{"formula": "cubic CCa₄", "sg": "Pm-3m, No. 221", "xc": "r2SCAN meta-GGA", "density [g/cm³]": 1.92, "energy above competing phases [meV/atom]": 298, "cohesive energy [eV/atom]": 2.99, "states at Fermi level [per eV per atom]": 0.15}
{"formula": "hexagonal I₂Pb", "sg": "P6₃/mmc, No. 194", "case": "temperature: 600, bands: hse06, carriers: holes, doping: 19", "xc": "strained cells' stresses (r2SCAN+rVV10)", "longitudinal modulus, as AMSET was given it [GPa]": 23}
{"formula": "orthorhombic CuO₃Ra₂", "sg": "Immm, No. 71", "xc": "r2SCAN+U", "calculated band gap [eV]": 1.30}
{"formula": "cubic AsIrTe", "sg": "P2₁3, No. 198", "xc": "r2SCAN+rVV10", "density [g/cm³]": 11.09, "energy above competing phases [meV/atom]": -65, "cohesive energy [eV/atom]": 4.90, "expt.": "AsIrTe (pyrite-type derivative): density = 11.19 g/cm³ (298 K, X-ray density)"}
{"formula": "orthorhombic CaCsInS₃", "sg": "Cmcm, No. 63", "xc": "vdW-DF3-opt2", "density [g/cm³]": 3.65, "energy above competing phases [meV/atom]": 64}
{"formula": "cubic HgTe", "sg": "Pa-3, No. 205", "xc": "r2SCAN+rVV10", "volume [Å³/atom]": 31.3, "expt.": "HgTe (F-43m): volume = 34.01 Å³/atom (diffraction)"}
{"formula": "orthorhombic BLuO₃", "sg": "Cmcm, No. 63", "xc": "PBE0", "calculated least direct gap [eV]": 6.55, "density [g/cm³]": 5.84, "expt.": "BLuO3 (phase not stated): density = 6.9 g/cm³"}
{"formula": "monoclinic O₆Si₂Sn", "sg": "C2/c, No. 15", "case": "(110) surface plane", "xc": "r2SCAN meta-GGA", "surface energy [J/m2]": 1.08}
{"formula": "tetragonal OPYZn", "sg": "P4/nmm, No. 129", "xc": "HSE06 hybrid DFT", "formation energy [eV/atom]": -1.97}
{"formula": "hexagonal BaHgSn", "sg": "P6₃/mmc, No. 194", "case": "(0001) surface plane", "xc": "r2SCAN meta-GGA", "work function [eV]": 1.46}
{"formula": "tetragonal Mg₄NiO₅", "sg": "I4/mmm, No. 139", "case": "temperature: 300", "xc": "Boltzmann equation in r2SCAN+U", "mean width of the phonons, as a share of their frequency, at 300 K by the Boltzmann equation in r2SCAN+U [%]": 0.90, "share of the lattice thermal conductivity that is tunnelling between modes at 300 K by the Boltzmann equation in r2SCAN+U [%]": 2.00}
{"formula": "tetragonal Al₂As₄HgSi", "sg": "I-42m, No. 121", "xc": "r2SCAN+rVV10", "formation energy [eV/atom]": -0.32}